Crystal; Space group; Case; Method; Remark; Result; experimental value
AlZnNb4N2; P-6m2, hexagonal; -; HSE; -; average volume per atom 14.0 Å³/atom; -
ZnRuBa2O6; Fm-3m, cubic; uniaxial [111] strain of +1%; HSE; "not the ground state; doubtful: the cells may be in different spin or electronic states, so their differences needn't come from the stated change"; "largest on-site spin moment 1.268 μB; uniaxial stress (+ tensile, − compressive) 1.603 GPa"; -
V2Ru2Co3Pt; Fmmm; -; SevenNet-l3i5 (machine-learned potential); -; "transverse sound velocity vt of the polycrystalline aggregate 2.723 km s⁻¹; θD from elastic constants 391.0 K"; -
VN2S6; R3; +1.5% biaxial strain in the (0001) plane; r2SCAN+D3(BJ); -; minimum optical phonon frequency ω_min at the Γ point (imaginary modes negative) 123.7 cm-1; -
Au3Na2KAs2; R-3m, rhombohedral; -; N12-SX; doubtful; CBM effective mass 0.16 m₀; -
SrZrO3; R3c; -; LDA; -; theoretical E_gap 3.74 eV; -
Bi4Y4GdLa3; C2/m, monoclinic; -; HSE; -; average volume per atom 30.7 Å³/atom; -
pyrite-type magnesium ditelluride; -; -; GGA-PBEsol; -; E_form -0.57 eV atom⁻¹; -
germanium dibromide; P-3m1, trigonal; -; LDA; -; highest zone-center phonon frequency of the computed cell 204.9 cm-1; -
Au3Pt; C2/m, monoclinic; (001) in-plane biaxial strain of +1.2%; EAM (force field); -; "elastic strain energy 1.762 meV per atom; average in-plane normal stress (+ tensile, − compressive) 1.296 GPa"; -
barium thioaluminate; I422, tetragonal; -; optB88-vdW; -; CBM effective mass 0.45 m₀; -
PbGe5Si2; Pmm2, orthorhombic; -; HSE; -; E_form 0.13 eV atom⁻¹; -
strontium pyroantimonate; Imma, orthorhombic; (001) in-plane biaxial strain of -0.8%; RS-DDH; -; theoretical E_gap 4.37 eV; unstrained Sr2Sb2O7 (Imma): band gap 3.86 eV (powder, UV-vis diffuse reflectance)
V2CGe; P63/mmc; at 6 GPa; HSE; -; theoretical E_gap 0.00 eV; V2CGe (MAX phase, P63/mmc) at ambient pressure: band gap 0 eV (a metal, no gap)
AlB3N4; P-4m2, tetragonal; (001) in-plane biaxial strain of +2.4%; LDA; -; "elastic strain energy 16.57 meV per atom; average in-plane normal stress (+ tensile, − compressive) 15.62 GPa"; -
AgZr2Si; P4/mmm, tetragonal; -; HSE; -; "DOS within ~0.2 eV of EF 0.616 states/eV per atom; mean carrier speed at the Fermi energy 4.419 10⁵ m/s; elastic tensor component C11 166.2 GPa; elastic tensor component C12 92.97 GPa; elastic tensor component C13 82.87 GPa; elastic tensor component C33 183.0 GPa"; -